| Compound | Space group | Theory | V/N [Å³/atom] | experiment |
|---|---|---|---|---|
| LaRh3Ge2 | P6/mmm | r2SCAN meta-GGA | 17.6 | - |
| MgMn₄ZnAs₄ | I4̄2m | r²SCAN+rVV10 | 20.6 | - |
| SmRh | Pm3̄m | r2SCAN meta-GGA | 21.1 | volume 20.82 Å³/atom (diffraction) |
| BeMnF₄ | I4₁/amd | r²SCAN+U | 10.7 | - |
| Ba₅La₃As₆ | P1 | r2SCAN meta-GGA | 32.7 | - |
| Ba₃BeZn₂Si₃ | P6̄2m | r2SCAN meta-GGA | 25.9 | - |
| Ca₂NI | R3̄m | DFT (PBE) | 23.1 | - |
| Ni₆U₂O₁₁ | I4/mmm | r²SCAN+U | 12.3 | - |
| MnCuAs | Pnma | r2SCAN meta-GGA | 15.2 | - |
| NaMgAs | F4̄3m | r2SCAN meta-GGA | 22.8 | NaMgAs (P4/nmm): volume 23.18 Å³/atom (diffraction) |
| RbFe2F6 | Imma | r2SCAN meta-GGA | 15.6 | RbFe2F6 (Pnma): volume 14.78 Å³/atom (296 K, diffraction) |
| CsCuThSe₃ | Cmcm | DFT (PBE) | 31.6 | - |
| Lu₂BeB₂C₂ | Cmmm | r2SCAN meta-GGA | 11.9 | - |
| half-Heusler TaCoSn | - | r2SCAN meta-GGA | 17.3 | - |
| FeBe₂ | Fd3̄m | DFT (PBE) | 8.5 | FeBe2 (P63/mmc): volume 8.84 Å³/atom (diffraction) |
| MnNb₃O₆ | C2/m | r²SCAN+U | 11.8 | MnNb3O6 (Immm): volume 11.77 Å³/atom (298 K, diffraction) |
| Ca₅CdSn₃ | Cmcm | r2SCAN meta-GGA | 29.9 | - |
| TlIO₃ | R3m | DFT (PBE) | 20.1 | - |
| CuPS | Pnma | HSE06 hybrid DFT | 17.6 | - |
| BaCaTc₂O₆ | Cmcm | r2SCAN meta-GGA | 12.5 | - |
| K4Ta3NbO12 | R-3m | r2SCAN meta-GGA | 14.8 | - |
| Li₂Ni₃O₅ | C2/m | r²SCAN+U | 8.5 | - |
| CsInSn2S6 | P-31m | DFT (PBE) | 31.8 | - |
| Ag₂BeSiS₄ | I4̄ | r²SCANh | 19.1 | - |